## CaSnSe2 (space group R-3m), on the lattice of SrSnSe2
HSE12 results
calculated smallest direct gap: 1.741 eV

## K2Pb2S3 (space group C2/m, #12)
GW (G₀W₀@r2SCAN) results
calculated smallest direct gap: 2.263 eV

## MgSe2 (space group I4/mcm)
hybrid DFT (HSE06) results
calculated smallest direct gap: 1.011 eV

## ScIn2AlN4 (space group C2/m, #12)
hybrid DFT (HSE06) results
calculated smallest direct gap: 3.059 eV

## Ti2S4Br3Cl (space group P1, #1), on the lattice of Hf2S4Br3Cl
DD-r2SCANH results
calculated smallest direct gap: 2.424 eV

## Ag2TeI4 (space group I4/m, #87), -1.6% biaxial strain in the (100) plane
DFT (PBEsol) results
calculated smallest direct gap: 1.409 eV

## α-magnesium dichloride
HSEsol results
calculated smallest direct gap: 6.864 eV
observed: band gap 7.5 eV (estimated from Cl K X-ray emission and absorption spectra)

## ordered Sr0.5Ba0.5O2 (space group C2/m, #12)
hybrid DFT (HSE06) results
calculated smallest direct gap: 4.081 eV